Sn$_{2}$ZrGeO$_{8}$ [Pmm2, no. 25] / HSEsol / calculated smallest direct gap 2.050 eV
orthorhombic perovskite NaTaO$_{3}$ [Pnma, no. 62], at p = 2 GPa / HSE06@PBE / calculated smallest direct gap 4.597 eV [observed: NaTaO3 (orthorhombic perovskite, Pnma) at ambient pressure: band gap 4.0 eV]
kesterite MgCu$_{2}$SnS$_{4}$, uniaxial [001] strain of +1.5%, laterally clamped / PBEsol / calculated smallest direct gap 0.310 eV [observed: MgCu2SnS4 (I-4): band gap 1.55 eV (film, optical absorption)]
Pb$_{2}$ZrHfO$_{6}$ [Fm$\bar{3}$m, no. 225] / LDA / calculated smallest direct gap 2.243 eV
Ta$_{3}$NbO$_{10}$ [Pmm2, no. 25], +1% (001) biaxial strain / PBEsol / calculated smallest direct gap 2.276 eV
MgPbF$_{4}$ [Pmn2$_{1}$, no. 31] / LDA / calculated smallest direct gap 4.501 eV
SnWO$_{5}$ [Pmm2, no. 25] / PBEsol / calculated smallest direct gap 0.660 eV
Ge$_{8}$S$_{2}$Se$_{5}$Te [Pm, no. 6], -1% axial strain in the [100] direction / HSE06@PBE / calculated smallest direct gap 1.006 eV
TiO2 [Fm-3m], on the lattice of HfO2 / r2SCAN / calculated smallest direct gap 1.878 eV [observed: unstrained TiO2 (anatase, I41/amd): smallest direct gap 3.5 eV]
MgSnN$_{2}$ [R3m, no. 160] / HSE06 / calculated smallest direct gap 0.607 eV [observed: MgSnN2 (alloy, Fm-3m): band gap 2.3 eV]
La$_{2}$CdSnO$_{6}$ [P2$_{1}$/c, no. 14], [100]–[010] shear strain: +2.4% / PBEsol / calculated smallest direct gap 1.323 eV
Ba$_{2}$TiSnO$_{6}$ [P4/mmm, no. 123], at p = 16 GPa / WC / calculated smallest direct gap 3.163 eV
HgPbSSe [P3m1, no. 156] / r²SCAN+rVV10 / calculated smallest direct gap 0.711 eV
ScCu2GaO4 [P-3m1], +1.6% uniaxial strain along [0001], other dimensions held / PBEsol / calculated smallest direct gap 1.430 eV
InGa2B2P5 [I-4m2], +1% biaxial strain in the (001) plane, other dimensions held / rev-vdW-DF2 / calculated smallest direct gap 0.489 eV
GaAlN$_{2}$ [P3m1, no. 156], at p = 20 GPa / HSE06@PBE / calculated smallest direct gap 5.115 eV
Mg$_{4}$H$_{2}$O$_{5}$ [P$\bar{3}$m1, no. 164], +1% axial strain in the [1$\bar{1}$00] direction / r²SCAN+rVV10 / calculated smallest direct gap 5.020 eV
Sr$_{2}$AgGaO$_{4}$ [P4/mmm, no. 123] / HSE06@PBE / calculated smallest direct gap 3.249 eV
Ta$_{3}$VO$_{10}$ [Pm, no. 6], +1.2% (001) biaxial strain / AM05 / calculated smallest direct gap 1.569 eV
ZrGe$_{2}$SiO$_{8}$ [Pmmm, no. 47] / HSE06 / calculated smallest direct gap 2.899 eV
Ga2AsCl [Pmn21] / GW (G₀W₀@PBE) / calculated smallest direct gap 1.698 eV
alpha-GeS / rev-vdW-DF2 / calculated smallest direct gap 1.146 eV [observed: smallest direct gap 1.7 eV (single crystal, 20 K, photoreflectance)]
In$_{4}$PAs$_{3}$ [I$\bar{4}$2m, no. 121] / mBJ / calculated smallest direct gap 0.791 eV
MgSnO$_{2}$ [P2$_{1}$/m, no. 11], uniaxial [010] strain of +1%, laterally clamped / LAK / calculated smallest direct gap 2.922 eV
Mg$_{3}$CdGe$_{4}$O$_{8}$ [Pm, no. 6] / PBEsol / calculated smallest direct gap 1.320 eV
HfZrO$_{4}$ [Pc, no. 7], +0.5% (010) biaxial strain / r2SCAN / calculated smallest direct gap 4.406 eV
Cs$_{3}$CuO [P6$_{3}$/mmc, no. 194], uniaxial [1$\bar{1}$00] strain of +1%, laterally clamped / PBEsol / calculated smallest direct gap 1.592 eV
TiSiO$_{4}$ [P2, no. 3], -1% (001) biaxial strain / HSE06 / calculated smallest direct gap 5.819 eV
Ga2AlP3 [I-4m2], at 8 GPa / GW (G₀W₀@PBE) / calculated smallest direct gap 2.417 eV
GaAlAsSb [Pmm2, no. 25] / r2SCAN / calculated smallest direct gap 0.562 eV
rhombohedral Bi$_{2}$Se$_{3}$ [R$\bar{3}$m, no. 166] / HSE06+D4 / calculated smallest direct gap 0.584 eV [observed: band gap 0.27 eV (tetradymite, 298 K)]
CoSb3 [Im-3] / HSE06 / calculated smallest direct gap 0.746 eV [observed: band gap 0.2 eV (skutterudite, approximate value)]